Computed values

Within PBE+U, Sr3SbFeO6 (space group R-3c) is found to have an atomic volume of 15.2 Å³ per atom.
Within DFT-PBEsol, silver oxide (space group Fm-3m) is found to have an atomic volume of 15.1 Å³ per atom. As measured, Ag2O (Pn-3m) has a volume of 17.50 Å³/atom (diffraction).